Calculated properties

DFT (r2SCAN) gives Sr2GaSi3 (space group Fmmm) a plasma frequency of 4.21 eV, a rms Fermi velocity of 6.05 ×10⁵ m/s, a resistivity times mean free path of 17.7 ×10⁻¹⁶ Ω m², a lowest plasma frequency of 2.85 eV, a highest plasma frequency of 4.75 eV and a resistivity times mean free path along best axis of 14.3 ×10⁻¹⁶ Ω m².
DFT (r2SCAN) predicts that Hf1 Ni1 Rh1 Zn1 (space group F4̄3m) has a states at the Fermi level of 0.65 per eV per atom.
DFT (r2SCAN) predicts that Ca3MoN3 (space group P63/m) has a plasma frequency of 1.14 eV, a rms Fermi velocity of 1.74 ×10⁵ m/s, a resistivity times mean free path of 72.7 ×10⁻¹⁶ Ω m², a lowest plasma frequency of 0.98 eV, a highest plasma frequency of 1.39 eV and a resistivity times mean free path along best axis of 55.8 ×10⁻¹⁶ Ω m².
DFT (r2SCAN) gives Zr5NbFe4 (space group P4/mmm) a plasma frequency of 3.30 eV, a rms Fermi velocity of 3.29 ×10⁵ m/s, a resistivity times mean free path of 16.8 ×10⁻¹⁶ Ω m², a lowest plasma frequency of 1.56 eV, a highest plasma frequency of 3.89 eV and a resistivity times mean free path along best axis of 12.3 ×10⁻¹⁶ Ω m².
DFT (r2SCAN) predicts that Co1 Mg1 Pt2 (space group P4/mmm) has a nearest neighbours (Co–Pt) of 2.63 Å and a nearest neighbours (Mg–Pt) of 2.77 Å.
DFT (r2SCAN) gives CeCuIn (space group P-62m) a largest spin moment within a sphere of 1.07 μB.
r2SCAN+rVV10 gives Ce1 Cs2 Se4 Sr1 (space group P2/m) an energy above hull of 21 meV/atom, a cohesive energy of 4.22 eV/atom and a density of 4.82 g/cm³.
r2SCAN+rVV10 predicts that CuH₃IO₆·H₂O (space group P2₁2₁2₁) has a field gradient Vzz (Cu) of -18.0 ×10²¹ V/m², a field gradient's asymmetry (Cu) of 0.79, a quadrupole coupling size (Cu) of 95.9 MHz, a highest NQR line (Cu) of 52.8 MHz, a field gradient Vzz (I) of 10.4 ×10²¹ V/m² and a field gradient's asymmetry (I) of 0.79.
Experimentally, Al2O3 (C2/m) has a quadrupole coupling of 6.4 MHz (for Al, for ²⁷Al at the tetrahedral site, the larger of two, by nuclear magnetic resonance, on a mixture with corundum). DFT (r2SCAN) predicts that aluminum oxide (space group Pnnm) has a field gradient Vzz (Al) of -3.07 ×10²¹ V/m², a field gradient's asymmetry (Al) of 0.40, a quadrupole coupling size (Al) of 10.9 MHz and a highest NQR line (Al) of 3.17 MHz.
r2SCAN + spin-orbit coupling gives Cd2 Mg1 S1 Se2 (space group Cmc2₁) a r2SCAN gap with the coupling of 1.94 eV.
DFT (r2SCAN) gives Sc4 Sr1 (space group I4/mmm) an electrons per atom (filled shells, Sc 3d) of 1.9 and a band centre from the Fermi level (filled shells, Sc 3d) of -0.90 eV.
DFT (r2SCAN) gives Ga1 In3 Sn2 (space group Cmmm) an elastic constant (C44) of 5.7 GPa, an elastic constant (C55) of 16.2 GPa and an elastic constant (C66) of 8.3 GPa.